Compound	Space group	Case	Method	Remark	Result	measured
ordered Ga0.4Al0.6	C2/m, No. 12	(010) surface plane, 5.9 Å film	DFT-PBE	-	workfunction 4.2 eV	-
HfZr2N3	I4/mmm, No. 139	-	SevenNet-l3i5 (machine-learned potential)	-	atomic volume 12 Å³/atom	-
cristobalite-type GeO2	P4_12_12, No. 92	-	DFT-PBE	-	lattice constant a 5.094 Å; lattice parameter c 7.298 Å; ρ_calc 3.670 g/cm³; average nearest-neighbor distance 1.766 Å; shortest interatomic contact 1.766 Å	a = 4.99, c = 7.06 Å (α-cristobalite type); GeO2 (phase not stated): density 4.228 g/cm³ (298 K)
ordered CdS0.2Te0.8	Cm, No. 8	I-on-Te substitution (site 2 of 4), 1 in 12	DFT-PBEsol	-	calculated largest Eg near the Fermi energy 0.258 eV; calculated energy separation between the highest filled and lowest empty states 0.000 eV	-
ordered InP0.5Sb0.5	R3m, No. 160	Sn-on-Sb substitution, 1 in 7	DFT (LDA)	doubtful: it includes the strain energy of another functional's geometry	substitution energy 0.7 eV	-
PbF4	I4/mmm, No. 139	2D slab, 3 layers	DFT (LDA)	-	conduction band minimum below the vacuum level 8.6 eV	-
Si5C	P3m1, No. 156	(11-20) surface plane, 3.6 Å film	PW91	-	conduction band minimum below the vacuum level 4.5 eV	-
AlAs	Imm2	neutral As vacancy, under -1.6% of biaxial strain in the (110) plane, 32-atom cell	DFT-PBEsol	doubtful: the moment doesn't fit the electron count, so bands are partly filled on this k-mesh	calculated largest Eg near the Fermi energy 0.590 eV; calculated energy separation between the highest filled and lowest empty states 0.000 eV	undoped AlAs (zincblende, F-43m): band gap 2.23 eV (0 K)
PdPt2Ni	Pmmm, No. 47	(110) surface plane, 8.9 Å film	DFT-PBEsol	-	net magnetization 0.4 Bohr magnetons per atom	-
Ca6As3Br2Cl	P31m, No. 157	-	DFT (LDA)	doubtful: it includes the strain energy of another functional's geometry	mixing enthalpy with respect to P3m1 Ca2AsCl and P3m1 Ca2AsBr 2.175 meV/atom	-
K2Se3	Cmc2_1, No. 36	-	DFT-PBEsol	-	calculated VBM–CBM gap 0.6 eV	-
Ga3Al2As3Sb2	R3m, No. 160	(11-20) surface plane, 6.2 Å film	PBE+D3(BJ)	-	conduction band minimum below the vacuum level 4.7 eV	-
O3-LiCoO2	-	Ge-on-Co substitution, 1 in 7	DFT-PBEsol	-	lattice constant a 2.836 Å; lattice parameter c 13.91 Å; average distance from the impurity site to the 6 nearest atoms 1.911 Å; relative variation of the volume per atom 2.328 %	-
AuSn4	C2/c, No. 15	neutral H interstitial, 30-atom cell	DFT-PBEsol	-	max. displacement of host atoms 0.394 Å	-
chalcopyrite AgGaSe2	-	(110) surface plane, 4.2 Å film	PBEsol+D3	-	conduction band minimum below the vacuum level 3.8 eV	-
IrCo3Si4	R3	Fe substituting for Ir, 1 in 4	DFT-PBEsol	doubtful	total magnetic moment per cell 0.257 μ_B; maximum atom-resolved spin moment 0.069 μ_B	-
Sr2PdO3	Immm, No. 71	(010) surface plane, 7.9 Å film	DFT (r2SCAN)	-	valence band maximum below the vacuum level 3.4 eV	-
TiNbO4	Cmmm, No. 65	(100) surface plane, 6.6 Å film	DFT-PBEsol	-	workfunction 4.7 eV	-
Mo4SeS3Te4	-	2D slab	DFT (LDA)	doubtful	conduction band minimum below the vacuum level 4.8 eV	-
B2 AlFe	-	(110) surface plane, 6.0 Å film	DFT-PBEsol	-	workfunction 4.8 eV	-
CdAl2HfO6	P-3m1, No. 164	(11-20) surface plane, 3.4 Å film	DFT-PBE	-	average nearest-neighbor distance 1.872 Å; distance between the top and bottom atomic planes of the slab 2.399 Å; shortest interatomic contact 1.737 Å	-
CdI2-type MgI2	P-3m1, No. 164	2D slab, 1 layer	DFT (r2SCAN)	-	conduction band minimum below the vacuum level 2.5 eV	-
ordered Ge0.5Si0.5O2	C222_1, No. 20	neutral missing O atom (site 1 of 2), 24-atom cell, from the pure elements	DFT-PBEsol	doubtful: it includes the strain energy of another functional's geometry	formation energy E_f 3.9 eV	-
Ca3PbF8	Pm-3m, No. 221	-	DFT-PBE	-	lattice constant a 5.644 Å	-
Ge3Si	P3m1	neutral Ge vacancy (site 6 of 6), 32-atom cell, Ge-rich	PET-MAD-S 1.6 (machine-learned potential)	-	formation energy E_f 3.0 eV	-
InAlO3	R3c, No. 161	-	DFT (r2SCAN)	-	effective mass of electrons 0.31 m_e	-
Nb2GaC	P6_3/mmc, No. 194	neutral missing Ga atom, 32-atom cell	DFT (LDA)	-	mean radial displacement of the defect's first coordination shell (positive outward) -0.015 Å; max. displacement of host atoms 0.078 Å	-
In2Sn	C2/m, No. 12	(010) surface plane, 8.4 Å film	DFT-PBE	-	workfunction 3.9 eV	-
Mg2SnCdSe4	P4/mmm, No. 123	Cl-on-Se substitution (next to 4 Cd and 2 Mg), 6.25% Cl	DFT-PBEsol	-	lattice constant a 4.019 Å; lattice parameter c 11.24 Å; average distance from the impurity site to the 6 nearest atoms 2.889 Å; relative variation of the volume per atom 0.390 %	-
Ga5P4Sb	I-4m2	-	SevenNet-0 (machine-learned potential)	-	single-crystal elastic constant C44 27.48 GPa	-
Co2PtNi3Si6	Pm, No. 6	neutral Co-on-Si antisite (site 2 of 6), 24-atom cell, from the pure elements	DFT (r2SCAN)	doubtful: it includes the strain energy of another functional's geometry	formation energy E_f 1.6 eV	-
YNbO4	P2_1, No. 4	(100) surface plane, 5.1 Å film	DFT-PBE	-	calculated VBM–CBM gap 2.8 eV	bulk YNbO4 (monoclinic fergusonite, C2/c): band gap 4.56 eV (powder, 300 K, diffuse reflectance)